Ga₄TeSe₂S (space group P3m1, No. 156); PBE+D3(BJ); volume: 24.9 Å³ per atom
tetragonal zirconium oxysulfide; LDA; volume: 13.2 Å³ per atom; vs observed: ZrOS (P213): volume 15.40 Å³/atom (diffraction)
Ag3AuCu2Sn2 (space group Amm2), -0.75% biaxial strain in the (001) plane; rSCAN; volume: 17.3 Å³ per atom
T′-phase lanthanum cuprate; PET-OMAD-S (machine-learned potential); volume: 14.2 Å³ per atom; vs observed: La2CuO4 (Cmce): volume 13.63 Å³/atom (diffraction)
La2ScAlO6 (space group P4/mmm), at 5 GPa; PBEsol; volume: 11.6 Å³ per atom
ordered InSb₀.₅As₀.₅ (space group Cm, No. 8), atomic ordering with R3m symmetry; PBE+D4; volume: 32.0 Å³ per atom
ordered Hf₀.₂₅Zr₀.₇₅Se₂ (space group Pm, No. 6); PBE; volume: 23.9 Å³ per atom
Th₂InH₄ (space group I4/mcm, No. 140); MACE-MPA-0 (machine-learned potential); volume: 14.2 Å³ per atom
ZnPbO₂ (space group P4mm, No. 99); rVV10; volume: 16.4 Å³ per atom
CdMnS₂ (space group R3̄m, No. 166); PBE; volume: 19.1 Å³ per atom
AuCrSiO₄ (space group Pnma, No. 62); PBE+U; volume: 11.9 Å³ per atom
PbSb (space group I4̄m2, No. 119); rSCAN; volume: 31.2 Å³ per atom
Mg₂AsI (space group R3m, No. 160), +3% biaxial strain parallel to (0001); PET-OMAD-S (machine-learned potential); volume: 32.4 Å³ per atom
BaYMn₂O₅ (space group P4/mmm, No. 123), uniaxial [001] strain of +2.4%; PET-OMat-S (machine-learned potential) (remark: not the ground state); volume: 14.0 Å³ per atom; vs observed: unstrained BaYMn2O5 (P4/nmm): volume 13.08 Å³/atom (diffraction)
Re3NbS5Se3 (space group P3m1); r2SCAN+D3(BJ); volume: 19.3 Å³ per atom
AlBNP (space group P6̄m2, No. 187), under 2 GPa; PBE+D3(BJ); volume: 14.0 Å³ per atom
Sn₂SiGeO₈ (space group Immm, No. 71), +2% biaxial strain parallel to (001); PBE; volume: 11.1 Å³ per atom
ordered Mg₀.₇₅Zn₀.₂₅O (space group Cmmm, No. 65), uniaxial [100] strain of +1.5%; rigid-ion Morse (force field); volume: 9.5 Å³ per atom
CoPtPdMn (space group Pmmm, No. 47), uniaxial [010] strain of -2.4%; MACE-MPA-0 (machine-learned potential); volume: 14.0 Å³ per atom
ordered Mg₀.₂Zn₀.₈O (space group R3̄m, No. 166); PBE; volume: 10.1 Å³ per atom
MoMn (space group Cmmm, No. 65), uniaxial [100] strain of -0.5%; PBEsol; volume: 13.2 Å³ per atom
VFeS₂F₂ (space group Pmm2, No. 25), under 8 GPa; rev-vdW-DF2; volume: 12.5 Å³ per atom
InGa2N3 (space group Cmc21); PET-OMAD-S (machine-learned potential); volume: 12.6 Å³ per atom
HfTi3Si8 (space group Amm2); PET-OMAD-S (machine-learned potential); volume: 14.4 Å³ per atom